Task: estimate the rev-vdW-DF2 result for FeCo3 [Pmm2] (-1% biaxial strain in the (001) plane).
Answer: DOS near EF (about ±0.2 eV) 1.181 states/eV per atom, mean magnitude of the group velocity on the Fermi surface 2.182 10⁵ m/s, spin polarization ratio near the Fermi energy -40.03 %, maximum atom-resolved spin moment 2.310 μ_B, strain energy 2.136 meV per atom and mean in-plane normal stress in the tension-positive convention -3.342 GPa

Task: estimate the GGA-PBE result for a sheet of WTaS4.
Answer: DOS near EF (about ±0.2 eV) 0.401 states/eV per atom

Task: estimate the optB88-vdW result for SrCs3 [Pm-3m, #221] (lattice fixed to that of Rb3Sr).
Answer: DOS near EF (about ±0.2 eV) 1.348 states/eV per atom, mean magnitude of the group velocity on the Fermi surface 2.762 10⁵ m/s, Voigt–Reuss–Hill shear modulus 2.25 GPa, VRH-averaged elastic modulus E 5.71 GPa, elastic stiffness constant C11 5.43 GPa and elastic stiffness constant C12 3.44 GPa

Q: What does GGA-PBEsol give for W4GaAlC2 [P-6m2]?
A: The DOS near EF (about ±0.2 eV) is 0.555 states/eV per atom.

Task: estimate the r2SCAN+rVV10 result for ReVS4 [P-6m2, #187] (pressurized to 2 GPa).
Answer: DOS near EF (about ±0.2 eV) 0.895 states/eV per atom

Q: What does GGA-PBE give for PtSeTe [P3m1, #156] (uniaxially strained by +2.4% along [11-20])?
A: The DOS near EF (about ±0.2 eV) is 0.319 states/eV per atom, the strain energy is 4.549 meV per atom and the uniaxial tensile stress (negative in compression) is 2.529 GPa.

Task: estimate the GGA-PBEsol result for AlGa2Sb3 [C2/m, #12] (+2% (001) biaxial strain, out-of-plane dimension fixed).
Answer: DOS near EF (about ±0.2 eV) 0.358 states/eV per atom, strain energy 8.079 meV per atom and mean in-plane normal stress in the tension-positive convention 2.796 GPa

Task: estimate the GGA-PBEsol result for HfNiSi2 [Pmma].
Answer: DOS near EF (about ±0.2 eV) 0.443 states/eV per atom

Q: What does GGA-PBEsol give for Sn3SiGe2 [Imm2, #44] ((001)-plane biaxial strain: -2%) (remark: doubtful)?
A: The DOS near EF (about ±0.2 eV) is 0.088 states/eV per atom.

Q: What does GGA-PBE give for Laves phase Bi2Cs (remark: doubtful)?
A: The DOS near EF (about ±0.2 eV) is 0.729 states/eV per atom.

Experiment gives unstrained Mn2NdSi2 (I4/mmm) an ordered moment of 2.83 μB (for Nd, 1.6 K, neutron diffraction).
Task: estimate the r2SCAN+rVV10 result for Mn2NdSi2 [I4/mmm, #139] (uniaxially strained by +2.25% along [110]).
Answer: DOS near EF (about ±0.2 eV) 0.762 states/eV per atom, spin polarization ratio near the Fermi energy -20.19 %, maximum atom-resolved spin moment 2.976 μ_B and uniaxial tensile stress (negative in compression) 3.904 GPa

Task: estimate the GGA-PBE result for Sn5GeSi4 [R3m, #160] (+2% (11-20) biaxial strain, out-of-plane dimension fixed).
Answer: DOS near EF (about ±0.2 eV) 0.176 states/eV per atom

Task: estimate the GGA-PBE result for Ga3NPAs [P3m1] (-2.4% biaxial strain in the (11-20) plane).
Answer: DOS near EF (about ±0.2 eV) 0.070 states/eV per atom, strain energy 11.20 meV per atom and mean in-plane normal stress in the tension-positive convention -4.207 GPa

Q: What does GGA-PBEsol give for Cu3Sr2O5 [Immm, #71] ((100)-plane biaxial strain: -1%)?
A: The DOS near EF (about ±0.2 eV) is 0.448 states/eV per atom, the strain energy is 2.445 meV per atom and the mean in-plane normal stress in the tension-positive convention is -3.233 GPa.

Task: estimate the optB86b-vdW result for In3NAs2 [P3m1, #156].
Answer: DOS near EF (about ±0.2 eV) 0.128 states/eV per atom

Task: estimate the rev-vdW-DF2 result for ReVS2Te2 [P-6m2, #187] ((0001)-plane biaxial strain: -1.5%).
Answer: DOS near EF (about ±0.2 eV) 0.661 states/eV per atom, strain energy 4.818 meV per atom and mean in-plane normal stress in the tension-positive convention -2.814 GPa

Task: estimate the rev-vdW-DF2 result for Si5CGe4 [R3m, #160] (uniaxially strained by +2% along [1-100]).
Answer: DOS near EF (about ±0.2 eV) 0.049 states/eV per atom

Task: estimate the GGA-PBEsol result for Al2Zn2Rb [I4/mmm, #139] (lattice fixed to that of KZn2Al2).
Answer: DOS near EF (about ±0.2 eV) 0.516 states/eV per atom

Task: estimate the GGA-PBEsol result for BaSi2 [P6/mmm, #191].
Answer: DOS near EF (about ±0.2 eV) 0.579 states/eV per atom and mean magnitude of the group velocity on the Fermi surface 5.496 10⁵ m/s

Q: What does MS2 give for Hg2CuZr [F-43m, #216] ((001)-plane biaxial strain: +3%)?
A: The DOS near EF (about ±0.2 eV) is 0.404 states/eV per atom and the mean magnitude of the group velocity on the Fermi surface is 5.593 10⁵ m/s.

Task: estimate the r2SCAN+rVV10 result for ThSbTe [P4/nmm, #129] (+1.5% (001) biaxial strain, out-of-plane dimension fixed).
Answer: DOS near EF (about ±0.2 eV) 0.386 states/eV per atom

Task: estimate the GGA-PBEsol result for NbW [Pm-3m, #221] (pressurized to 16 GPa).
Answer: DOS near EF (about ±0.2 eV) 0.498 states/eV per atom and mean magnitude of the group velocity on the Fermi surface 9.438 10⁵ m/s

Task: estimate the rSCAN result for Fe3SO6 [R3, #146].
Answer: DOS near EF (about ±0.2 eV) 0.518 states/eV per atom, spin polarization ratio near the Fermi energy -89.69 % and maximum atom-resolved spin moment 3.820 μ_B

Q: What does GGA-PBE give for MgIr3N [Pm-3m, #221]?
A: The DOS near EF (about ±0.2 eV) is 0.793 states/eV per atom.